First-principles data

(100)-oriented spinel Cr2ZnS4 surface by r²SCAN -> surface energy 0.87 J/m²
SrLa2CuO5 [C2/m] by r²SCAN -> volume 15.8 Å³ per atom
Sr2Nb2O5 [Ibam] by r²SCAN (remark: the magnetic order is undecided) -> magnetic moment 0.04 μB per atom
hP6-WB2 by r²SCAN -> density 11.93 g/cm³, energy above competing phases -33 meV/atom, cohesive energy 7.15 eV/atom, states at Fermi level 0.11 per eV per atom; vs expt.: WB2 (hexagonal): density 12.75 g/cm³
FeTlO3 [R3m] by r²SCAN -> volume 12.5 Å³ per atom; vs expt.: FeTlO3 (Pnma): volume 11.28 Å³/atom (diffraction)
Mo4Be3ZnN8 [Cm] by GGA-PBEsol -> volume 9.1 Å³ per atom
(0001)-oriented hexagonal Cu3P surface by r2SCAN+rVV10 -> surface energy 1.17 J/m²
(100)-oriented SnInV6 surface [Pm-3] by r²SCAN -> surface energy 1.92 J/m²